First-principles data

Calculations on LuMnC$_{2}$ (Pnma) with r²SCAN yield a formation energy per atom of -0.2 eV/atom. With r²SCAN, we obtain for BaAgPS$_{4}$ (I$\bar{4}$) a formation energy per atom of -1.0 eV/atom. Calculations on columbite MgNb$_{2}$O$_{6}$ with HSE06 yield a computed minimum vertical gap between the valence and conduction bands of 5.30 eV, a mass density of 5.00 g cm⁻³ and a formation energy with respect to competing phases of -43 meV atom⁻¹. In experiments on it, the optical gap is 4.2 eV (single crystal, 15 K, optical absorption edge) and the density is 4.99 g/cm³ (magnocolumbite). Calculations on NiAsP7 (C2/m) (temperature: 300) with Boltzmann equation in r2SCAN+rVV10 yield an average lattice thermal conductivity at room temperature from the Boltzmann transport equation with r2SCAN of 22.97 W/m·K. With r²SCAN, we obtain for BiNbO4 (Pnna) a formation energy per atom of -2.3 eV/atom. Calculations on TiNb2B4C (R-3m) with the learned potential PET-MAD, at its own relaxed structure and not DFT's yield a MLIP-relaxed volume of 9.53 A^3/atom, a formation energy from a machine learning potential at its own optimized geometries of -0.894 eV/atom and a MLIP energy above competing phases (MLIP-relaxed structures) of -5 meV atom⁻¹. Calculations on LiCd (Pm$\bar{3}$m) with anisotropic Eliashberg theory in PBEsol yield a superconducting critical temperature T$_{c}$ (anisotropic Migdal–Eliashberg) of 0.5 K. Calculations on SrV$_{2}$O$_{6}$ (C2/m) with r2SCAN+rVV10 yield a frequency of the lowest-lying optical mode of 80 cm⁻¹, a max. Gamma-point phonon frequency (incl. LO/TO splitting) of 1045 cm⁻¹ and a total bandwidth of hyperbolic dispersion of 654 cm⁻¹. Calculations on TiBeGe (P6$_{3}$/mmc) with r²SCAN yield a mass density of 5.40 g cm⁻³, a formation energy with respect to competing phases of 26 meV atom⁻¹, a cohesive energy per atom of 4.58 eV/atom and a N(E$_{F}$) of 0.22 per eV per atom. Calculations on trigonal CsTa(PO4)2 (P-3) with HSE06 yield a computed minimum vertical gap between the valence and conduction bands of 5.44 eV. Calculations on Na2(H2O2)2(O2) (C2/m) with HSE06 yield an atomic volume of 12 A^3/atom. With optB86b-vdW, we obtain for PtIrSe$_{4}$ (P2/m) a mass density of 9.62 g cm⁻³, a formation energy with respect to competing phases of 5 meV atom⁻¹ and a N(E$_{F}$) of 0.28 per eV per atom.